NbVW (P-3m1), +5.4% shear strain between [0001] and [1-100]
functional: HSE06
remark: without LO-TO splitting
maximum zone-center phonon frequency (no LO-TO splitting): 282 cm⁻¹

cesium cobalt phosphide CsCo2P2 (I4/mmm, tetragonal), -0.8% uniaxial strain along [001]
functional: PET-OMat-S (machine-learned potential)
remark: without LO-TO splitting
maximum zone-center phonon frequency (no LO-TO splitting): 375 cm⁻¹

magnesium zinc oxide Mg5ZnO6 (P-6m2, hexagonal), at 8 GPa
functional: PBEsol
remark: without LO-TO splitting
maximum zone-center phonon frequency (no LO-TO splitting): 651 cm⁻¹

tetradymite-type Sb2SeTe2, at 4 GPa
functional: vdW-DF3-opt2
remark: without LO-TO splitting
maximum zone-center phonon frequency (no LO-TO splitting): 184 cm⁻¹
measured: Sb2SeTe2 (rhombohedral tetradymite-type, R-3m) at ambient pressure: highest zone-centre phonon = 168 cm⁻¹ (300 K, polarised micro-Raman)

Mg2STe (P3m1), +2.25% biaxial strain in the (0001) plane
functional: PET-OMAD-S (machine-learned potential)
remark: without LO-TO splitting
maximum zone-center phonon frequency (no LO-TO splitting): 333 cm⁻¹

wurtzite ZnO (P63mc), +2.4% biaxial strain in the (10-10) plane
functional: HSE06
remark: without LO-TO splitting
maximum zone-center phonon frequency (no LO-TO splitting): 534 cm⁻¹
measured: ZnO (P63mc): highest zone-centre phonon = 552 cm⁻¹ (the silent B1 mode, at 10 K, by inelastic neutron scattering, on a single crystal)

L12 Ir3V, at 6 GPa
functional: BEEF-vdW
remark: without LO-TO splitting
maximum zone-center phonon frequency (no LO-TO splitting): 184 cm⁻¹

beryllium magnesium tin phosphide BeMgSn2P4 (I-42m, tetragonal), on the lattice of BeMgSn2As4
functional: PET-OMat-S+D3(BJ) (machine-learned potential)
remark: without LO-TO splitting
maximum zone-center phonon frequency (no LO-TO splitting): 471 cm⁻¹

indium aluminum phosphide In2Al3P5 (I-4m2, tetragonal), at 2 GPa
functional: HSE06
remark: without LO-TO splitting
maximum zone-center phonon frequency (no LO-TO splitting): 466 cm⁻¹

Al2As2BiIn (Pm, monoclinic)
functional: SevenNet-0+D3(BJ) (machine-learned potential)
remark: without LO-TO splitting
maximum zone-center phonon frequency (no LO-TO splitting): 320 cm⁻¹

strontium zirconium fluoride SrZrF6 (Cmme, orthorhombic)
functional: r2SCAN
remark: without LO-TO splitting
maximum zone-center phonon frequency (no LO-TO splitting): 572 cm⁻¹

RhPdCuAl intermetallic (F-43m, cubic)
functional: PET-OMAD-S (machine-learned potential)
remark: without LO-TO splitting
maximum zone-center phonon frequency (no LO-TO splitting): 286 cm⁻¹